Computed values

- LaGe<sub>2</sub>NbO<sub>8</sub> in I-4, no. 82: DFT (PBEsol) theoretical band gap 2.62 eV
- Ti5C2N3 in P-6m2: HISS DOS within ~0.2 eV of E<sub>F</sub> 0.342 states/eV per atom
- MgScIrPt in F-43m: r2SCAN+rVV10 mean carrier speed at the Fermi energy 4.676 10⁵ m/s, isotropically averaged Drude plasma energy 3.501 eV, (ρλ)_avg over directions 27.23 10⁻¹⁶ Ω m²
- PdCu4Sb in F-43m, at 8 GPa: OFR2 theoretical band gap 0.00 eV
- gahnite (zinc aluminate), uniaxial strain ε = -0.75% along [111]: optB86b-vdW volume per atom 9.6 Å³ per atom [experimental value: unstrained ZnAl2O4 (Fd-3m): volume = 9.44 Å³/atom (diffraction)]
- TiMn2Si in Fm-3m: mBEEF (remark: doubtful) theoretical band gap 0.00 eV
- AuYTe<sub>2</sub> in R3m, no. 160: r2SCAN+D3(BJ) theoretical density 6.641 g/cc, average nearest-neighbour interatomic distance 2.828 Å, lattice parameter a 4.559 Å, c 22.55 Å, ⟨d⟩ from the Au site to its 3 NNs 2.715 Å
- Mg<sub>3</sub>Zr<sub>2</sub>TiPd<sub>6</sub> in Immm, no. 71: DFT (r2SCAN) formation energy -0.68 eV per atom
- RuPt<sub>7</sub> in Fm-3m, no. 225: DFT (PBEsol) bulk modulus K 295 GPa
- karelianite (vanadium sesquioxide): BEEF-vdW formation energy -2.30 eV per atom [experimental value: formation enthalpy = -1219 kJ/mol (298 K)]
- Y<sub>4</sub>HfZrN<sub>6</sub> in C2/m, no. 12, (001) plane strained biaxially by -3.6%: DFT-LDA DOS within ~0.4 eV of E<sub>F</sub> 0.188 states/eV per atom
- ScCu3Ga2O6 in P-3m1: DFT (PBEsol) volume per atom 11.5 Å³ per atom